jamesonite (Pb$_4$FeSb$_6$S$_{14}$) was studied in LAK (remark: it relaxed far from the starting structure; in its own antiferromagnetic order), where its magnetization M equals 0.00 μ_B/atom. Within revTPSS, CsCl-type YMg is found to have a formation enthalpy of -0.12 eV/atom. Measurements on YMg (Pm-3m) find a formation enthalpy of -25.2 kJ/mol (powder). CeOs4P12 (Im-3) was studied in AM05, where its formation enthalpy equals -0.70 eV/atom. B1 Fe1 O4 Pb1 (Pnma, #62) was studied in r2SCANh, where its theoretical energy gap equals 3.03 eV.